{"formula": "Bi2FeCrO6", "sg": "C2/m", "observed": "Bi2FeCrO6 (alloy, R3c): band gap 2.7 eV (film, optical transmission)", "xc": "r2SCAN+U", "computed smallest direct band-gap energy E_g,dir [eV]": 1.10}
{"formula": "InIrS", "sg": "P21/c", "xc": "r2SCAN meta-GGA", "net magnetic moment μ [μB per atom]": 0.0}
{"formula": "MnCoNiF₆", "sg": "P3̄1c, #163", "case": "transition: Curie", "xc": "r2SCAN+U fit to orders, Monte Carlo", "T_C (energy-mapping method) [K]": 96}
{"formula": "AgNaO₂", "sg": "C2/m, #12", "xc": "r2SCAN+rVV10", "mass density [g cm⁻³]": 5.36, "decomposition energy ΔE_d (compound minus competing phases) [meV per atom]": 28, "cohesive energy (E_coh) [eV per atom]": 3.32}
{"formula": "TlNaCl₂", "sg": "R3̄m, #166", "xc": "r2SCAN meta-GGA", "mean atomic volume [Å^3/atom]": 27}
{"formula": "CsVCl3", "sg": "P63/mmc", "case": "u: 5.2, double counting: following, kelvin: 600", "xc": "PBEsol+DMFT at 600 K with U = 5.2 eV", "relative DMFT spectral weight of the magnetic ions at the poorer gap edge (taken as 0 for no gap or a gap set by a wide band) [%]": 86}
{"formula": "BaK₂O₂", "sg": "P3̄m1, #164", "xc": "r2SCAN+rVV10", "net magnetic moment μ [μB per atom]": 0.0}
{"formula": "titanium nitride fluoride", "sg": "Pmmn, #59", "xc": "r2SCAN+D3", "mean atomic volume [Å^3/atom]": 11}
{"formula": "h-lithium manganese borate", "xc": "DFT (PBE)", "mass density [g cm⁻³]": 3.26, "decomposition energy ΔE_d (compound minus competing phases) [meV per atom]": 29, "cohesive energy (E_coh) [eV per atom]": 5.55}
{"formula": "CdRbSb", "sg": "P6₃/mmc, #194", "xc": "HSEsol", "mean atomic volume [Å^3/atom]": 36}
{"formula": "BaInO2Cl", "sg": "P4mm", "xc": "r2SCAN meta-GGA", "mass density [g cm⁻³]": 4.98, "decomposition energy ΔE_d (compound minus competing phases) [meV per atom]": 200, "cohesive energy (E_coh) [eV per atom]": 4.50}
{"formula": "pyrite-type ruthenium diselenide", "observed": "band gap 0.9 eV", "xc": "HSE06 hybrid DFT", "computed E_gap [eV]": 1.3}
{"formula": "MoFe₂Li₃O₆", "sg": "C2/m, #12", "xc": "r2SCAN meta-GGA", "max. atomic moment [μ_B]": 3.74, "net magnetization [T]": 0.00, "min(E_non-FM) − E_FM [meV per magnetic atom]": -2}
{"formula": "NH₅VSe₂O₇", "sg": "P2₁/m, #11", "xc": "r2SCAN meta-GGA", "mass density [g cm⁻³]": 3.41, "decomposition energy ΔE_d (compound minus competing phases) [meV per atom]": 65, "cohesive energy (E_coh) [eV per atom]": 3.99}
{"formula": "Mo₂YCsO₈", "sg": "P3̄m1, #164", "xc": "HSE06 hybrid DFT", "computed smallest direct band-gap energy E_g,dir [eV]": 5.58}
{"formula": "Os₂RuCa₂B₅", "sg": "C2, #5", "xc": "r2SCAN meta-GGA", "net magnetic moment μ [μB per atom]": 0.0}
{"formula": "Ag₃BaRa₂P₃", "sg": "P6̄2m, #189", "xc": "r2SCAN meta-GGA", "mean atomic volume [Å^3/atom]": 27}
{"formula": "Bi₂Lu₂O₅Br₂", "sg": "P4̄m2, #115", "xc": "r2SCANh", "net magnetic moment μ [μB per atom]": 0.0}
{"formula": "murdochite-type MnNi₆O₈", "sg": "Fm3̄m, #225", "xc": "r2SCAN+U", "rigidity modulus [GPa]": 96, "Young's modulus [GPa]": 245}
{"formula": "Mn₂Sr₃P₂F₄", "sg": "I4/mmm, #139", "xc": "r2SCAN meta-GGA", "mean atomic volume [Å^3/atom]": 18}
{"formula": "BiCd2VO6", "sg": "Cmc21", "observed": "band gap 2.78 eV (powder, 295 K, diffuse reflectance)", "xc": "HSE06 hybrid DFT", "computed E_gap [eV]": 3.5}
{"formula": "Cs2Se2", "sg": "Immm", "xc": "r2SCAN+rVV10", "computed E_gap [eV]": 1.5}
{"formula": "L21 AlFeNi₂", "xc": "r2SCAN meta-GGA", "net magnetic moment μ [μB per atom]": 0.9}
{"formula": "Fe₃Zn₄Ag₃S₁₀", "sg": "Pmm2, #25", "xc": "r2SCAN meta-GGA", "max. atomic moment [μ_B]": 3.40, "net magnetization [T]": 0.00, "unsigned degree of spin polarisation at E_F [%]": 0.0, "min(E_non-FM) − E_FM [meV per magnetic atom]": -359}
{"formula": "AgTeF₆", "sg": "Fm3̄m, #225", "xc": "r2SCAN meta-GGA", "mass density [g cm⁻³]": 3.65, "decomposition energy ΔE_d (compound minus competing phases) [meV per atom]": 93, "cohesive energy (E_coh) [eV per atom]": 3.17, "N(E_F) [per eV per atom]": 0.18}
{"formula": "Mn₂LiP₂", "sg": "I4/mmm, #139", "xc": "DFT (PBEsol)", "net magnetic moment μ [μB per atom]": 0.6}
{"formula": "CoTeO₄", "sg": "P2₁/c, #14", "xc": "r2SCAN+U", "mass density [g cm⁻³]": 6.18, "decomposition energy ΔE_d (compound minus competing phases) [meV per atom]": -78}
{"formula": "CrMn₃O₆", "sg": "Ia3̄, #206", "xc": "HSE06 hybrid DFT", "formation energy [eV per atom]": -2.0}
{"formula": "AgNaF₄", "sg": "C2/m, #12", "observed": "AgNaF4 (KBrF4 type, I4/mcm): density 4.23 g/cm³ (powder, X-ray density)", "xc": "r2SCAN meta-GGA", "mass density [g cm⁻³]": 4.24, "decomposition energy ΔE_d (compound minus competing phases) [meV per atom]": 18, "cohesive energy (E_coh) [eV per atom]": 3.12}
{"formula": "antiperovskite Sr3SbN", "sg": "Pm-3m", "observed": "optical gap 1.15 eV (at an unstated temperature, by diffuse reflectance, on a powder)", "xc": "HSE06 hybrid DFT", "computed smallest direct band-gap energy E_g,dir [eV]": 0.97}
{"formula": "BaSrHgSn", "sg": "F-43m", "xc": "HSE06 hybrid DFT", "computed E_gap [eV]": 0.4}
{"formula": "magnesium pyrosulfate", "sg": "C2, #5", "xc": "HSE06 hybrid DFT", "mean atomic volume [Å^3/atom]": 12}